Calculated properties

Cu2SiTe3(010) slab in Cc, terminated by a half-occupied layer of Cu2Te2 over CuSiTe2 | r2SCAN+rVV10 | isotropic part of the surface stress tensor (positive for tension) 0.0 N/m
(CuxP1−x)2O (x = 0.95) in Pn-3m, disordered solid solution | DFT (r2SCAN) (remark: The cell didn't keep the structure that is given, since its atoms moved up to 1.1 Å from their sites, so its values are those of a distorted form) | ⟨Cu–O⟩ bond length 1.85 Å | ⟨P–O⟩ bond length 2.09 Å
MnTiO4(010) slab in P2_1/c, terminated by 2 O over MnTi, from the bulk band edges | r2SCAN+U | ionization potential 7.7 eV
C26H36Cd2N2S6(010) slab in P-1, terminated by H over Cd, from the bulk band edges | r2SCAN+rVV10 | ionization potential 5.5 eV
magnesium germanium nitride in I-42d, V_N | DD-RSH-CAM | (3+/2+) charge transition level above the VBM 1.02 eV | (3+/2+) charge transition level below the CBM 3.60 eV | (2+/1+) charge transition level above the VBM 1.10 eV | (2+/1+) charge transition level below the CBM 3.51 eV | (1+/0) charge transition level above the VBM 3.32 eV | (1+/0) charge transition level below the CBM 1.29 eV
wurtzite aluminium nitride in P6_3mc, nearest-neighbor Y_Al–Sc_Al pair | PBE0 | binding energy of the complex for Sc_Al^{0} + Y_Al^{1+} -> (Sc_Al–Y_Al)^{1+} (positive means attraction) -0.03 eV | binding energy of the complex for Sc_Al^{0} + Y_Al^{0} -> (Sc_Al–Y_Al)^{0} (positive means attraction) -0.02 eV
CuMg2InS4 in I-42m, Cu and Mg on each other's sites, charge: 0 | DFT (r2SCAN) | close anti-site pair energy 0.27 eV
MgAl2S4 in Pnma | DFT (r2SCAN) | theoretical band gap 3.5 eV; vs experimental value: band gap = 4.33 eV (single crystal, 13 K, optical absorption)
Sc2WO6(100) slab in P4_2/mnm, terminated by O over 2 O | DFT (r2SCAN) | isotropic part of the surface stress tensor (positive for tension) 0.1 N/m
diantimony trisulfide in C2/m, V_Sb^{0}, 4i, frac. coords. 0.01 0 0.29, μ_Sb at the Sb-rich limit | r2SCAN+rVV10 (remark: ends as S on Sb's site beside a vacancy of S) | formation energy of the unrelaxed defect 3.99 eV | change in total magnetic moment 1 Bohr magnetons
Sc4IrZnGa2 in R-3m, (0001) surface, ending in Zn over Sc | DFT (r2SCAN) | work function 4.2 eV
yttrium platinum borocarbide in I4/mmm | DFT (r2SCAN) | E_form -0.7 eV atom⁻¹